Simulation summary

Compound & Symmetry & Theory & Remark & Formation energy [eV per atom] & experiment \\
\hline
Ga1 Ir2 Ni1 Si2 Ti3 & Amm2, #38 & optB86b-vdW & doubtful: it includes the strain energy of another functional's geometry & -0.8 & - \\
Mg1 O3 Zn2 & P-3m1, #164 & AM05 & doubtful: it includes the strain energy of another functional's geometry & -1.9 & - \\
Al2 Ir2 Ni1 Ru3 & P4/mmm, #123 & MS1 & doubtful: it includes the strain energy of another functional's geometry & -0.3 & - \\
Al1 Ti1 & I41/amd, #141 & OFR2 & doubtful: it includes the strain energy of another functional's geometry & -0.4 & Al1 Ti1 (L10 (γ), P4/mmm): formation enthalpy = -75.3 kJ/mol (298 K) \\
Al1 Rh3 Zn2 & Cmmm, #65 & optB88-vdW & doubtful: it includes the strain energy of another functional's geometry & -0.7 & - \\
ordered MgSe0.5Te0.5 & R3m, #160 & HSE06 & - & -1.2 & - \\
Rh2B & Pnma & PBEsol & - & -0.2 & - \\
ordered Mg0.5Cd0.5S & Cm, #8 & r2SCAN & - & -1.2 & - \\
Ba1 Mg2 O7 Ti2 & Cmm2, #35 & SevenNet-l3i5 (machine-learned potential) & - & -2.9 & - \\
Ni12AlAgCu2 & P-1 & r2SCAN & - & 0.0 & - \\
Au1 Pd1 V1 & I4mm, #107 & r2SCAN+D3(BJ) & doubtful: it includes the strain energy of another functional's geometry & -0.1 & - \\
Cd3 In1 Ir2 Sr4 & Cm, #8 & optB88-vdW & doubtful: it includes the strain energy of another functional's geometry & -0.3 & - \\
ordered Cs1.5Na1.5As & R-3m, #166 & SCAN & doubtful: it includes the strain energy of another functional's geometry & -0.4 & - \\
Ti3RhCo8 & P2/m & PET-OMat-S (machine-learned potential) & - & -0.3 & - \\
Co6 Li1 Ni2 Zr6 & Immm, #71 & SOGGA & doubtful: it includes the strain energy of another functional's geometry & -0.3 & - \\
Al2 As1 B6 P2 Sb5 & Cm, #8 & optPBE-vdW & doubtful: it includes the strain energy of another functional's geometry & 0.3 & - \\
RuZnCd5 & Immm & HSE06 & - & 0.0 & - \\
Ca1 Cu1 In2 & Cmcm, #63 & BLYP & doubtful: it includes the strain energy of another functional's geometry & -0.3 & - \\
Co1 Fe4 Mn2 & R3m, #160 & PET-OMat-S (machine-learned potential) & - & 0.1 & - \\
Au3 Ga1 Y4 & Cm, #8 & PET-OMAD-S (machine-learned potential) & - & -0.8 & - \\
Ba8AgAs5 & I-4 & optB88-vdW & doubtful: it includes the strain energy of another functional's geometry & -1.1 & - \\
CuInS2 & Pnma & SOGGA & doubtful: it includes the strain energy of another functional's geometry & -0.4 & CuInS2 (I-42d): formation enthalpy = -222 kJ/mol, or -0.574 eV per atom (give or take 0.034, from 902 to 1,110 K, by Knudsen-cell mass spectrometry) \\
Co2 Ge1 Si1 V1 & Cmcm, #63 & PET-OMat-S (machine-learned potential) & - & -0.2 & - \\
Co1 Ni1 Sn1 Zr1 & F-43m, #216 & LDA & doubtful: it includes the strain energy of another functional's geometry & -0.4 & - \\